Computed values

- PbZnSSe in P63mc: DFT-r2SCAN volume 28 Å³/atom
- CaF6InV in #149, -1% strain applied along the [0001] axis: DFT-HSE06 volume 18 Å³/atom
- rock-salt TaC in Fm-3m: DFT-PBEsol volume 11 Å³/atom; vs measured: volume = 11.04 Å³/atom (diffraction)
- K2LiP2Rb3 in #166: DFT-r2SCAN volume 32 Å³/atom
- O4PtSn in #65: HSEsol volume 11 Å³/atom
- AuMoPt in #65: DFT (LDA) volume 15 Å³/atom
- CoMnNi2Pd2 in #10: DFT-PBEsol volume 12 Å³/atom
- C7H9N in #15: HSE06+D3 (remark: doubtful: two programs disagree under rVV10) volume 9 Å³/atom; vs measured: volume = 9.41 Å³/atom (150 K, diffraction)
- NbWSi2C4 in P3m1: PET-OMAD-S (machine-learned potential) volume 12 Å³/atom
- Ti3Nb3Ir2 in Pmm2: DFT-PBEsol volume 16 Å³/atom
- triclinic tetrathiafulvalene (C6H4S4), under an applied pressure of 1 GPa: HSE06+D3(BJ) volume 13 Å³/atom; vs measured: C6H4S4 (P-1) at ambient pressure: volume = 14.46 Å³/atom (100 K, diffraction)
- GeNi in #12, biaxially strained by +1% in the (001) plane: DFT-r2SCAN volume 13 Å³/atom; vs measured: unstrained GeNi (Pnma): volume = 13.40 Å³/atom (diffraction)
- F6InTi in #148: DFT-PBEsol (remark: doubtful) volume 14 Å³/atom
- TaFe in Pm-3m, spins parallel: DFT (LDA) volume 13 Å³/atom
- CrNi2O8Zn5 in #123: DFT-r2SCAN volume 10 Å³/atom
- Al8Fe4Hf in #139, under an applied pressure of 7.5 GPa: DFT-r2SCAN (remark: doubtful) volume 13 Å³/atom